Within GGA-PBEsol, YScInN3 (Imm2) is found to have an a-axis lattice constant of 3.309 Å, a b lattice parameter of 4.694 Å, a c-axis lattice parameter of 9.823 Å, a density of 6.327 g/cm3 and a mean distance to the closest neighbouring atom of 2.284 Å.

Within MACE-MPA-0 (machine-learned potential), CuGeO3 (R3c) (remark: without LO-TO splitting) is found to have a top zone-centre optical mode of 589 cm^-1. Measurements on CuGeO3 (orthorhombic, Pmma) find a highest zone-centre phonon of 880 cm⁻¹ (powder, 300 K, FT-Raman spectroscopy).

Ru4Co4Si3Ge (Pm) was studied in r²SCAN, where its heat of formation equals -0.27 eV atom⁻¹.

Zr3PdSi3 (C2/m) was studied in r²SCAN, where its mean atomic volume equals 17.3 Å³ per atom.

Within r²SCAN, Nb3Zr2W3 (Immm) (at the lattice parameters of Nb3V2W3) is found to have a DOS near E_F (about ±0.2 eV) of 0.847 states/eV per atom, a polycrystalline shear modulus in the Voigt-Reuss-Hill approximation of 75.67 GPa, an isotropic Young's modulus in the Voigt–Reuss–Hill (VRH) scheme of 207.8 GPa, a Poisson's ratio (Voigt–Reuss–Hill average) of 0.373, a polycrystalline longitudinal sound velocity of 5.342 km s⁻¹ and a v_t (polycrystal) of 2.401 km s⁻¹.

MgIn2SnO6 (P-3m1) was studied in GW (G0W0 from HSE06), where its calculated band gap E_g equals 2.15 eV.

CoPtAg2Al4 (P4mm) was studied in SevenNet-0 (machine-learned potential), where its lowest Γ-point phonon frequency excluding acoustic modes (imaginary reported as negative) equals 19.88 cm^-1.

Within GLLB-SC, ZrPtS4 (P2/m) (ε_biax = +2% in the (100) plane) is found to have an electron effective mass of 0.46 m₀.